Measurements on SrS (Fm-3m) find a volume of 27.14 Å³/atom (diffraction). When rocksalt strontium sulfide is calculated with SevenNet-0 (machine-learned potential), the cell volume per atom is 28 A^3/atom.
When LaFe2Ge2 (space group I4/mmm, No. 139) is calculated with DFT-PBEsol, the cell volume per atom is 17 A^3/atom.
When Be3La2As4 (space group P-6m2, No. 187) is calculated with PET-MAD-S 1.6 (machine-learned potential), the cell volume per atom is 24 A^3/atom.
We ran PET-OMat-S (machine-learned potential) on NaCuZn2H6 (space group Fm-3m, No. 225) and found that its cell volume per atom is 9 A^3/atom.
We ran MACE-MPA-0 (machine-learned potential) on Ga2AlN3 (space group Cm) and found that its cell volume per atom is 11 A^3/atom.
When Na5Li3HfO6 (space group R3, No. 146) is calculated with DFT-PBE, the cell volume per atom is 12 A^3/atom.
In experiments on CdSe (P63mc), the volume is 28.05 Å³/atom (diffraction). When zincblende cadmium selenide is calculated with MACE-MPA-0 (machine-learned potential), the cell volume per atom is 30 A^3/atom.
When KCu3O2 (space group R-3m, No. 166) is calculated with DFT-PBE, the cell volume per atom is 18 A^3/atom.
When Cu2GaBS4 (space group I-4, No. 82) is calculated with PET-MAD-S 1.6 (machine-learned potential), the cell volume per atom is 16 A^3/atom.
Experimentally, KSbSe2 (P-1) has a volume of 30.48 Å³/atom (diffraction). When KSbSe2 (space group P2/c, No. 13) is calculated with DFT-PBE, the cell volume per atom is 35 A^3/atom.
When ordered Mg0.75Zn0.25S0.5Se0.5 (space group Fmm2, No. 42) is calculated with DFT-PBEsol, the cell volume per atom is 23 A^3/atom.
When Ni2GaAs (space group Pmn2_1, No. 31) is calculated with DFT-PBE, the cell volume per atom is 14 A^3/atom.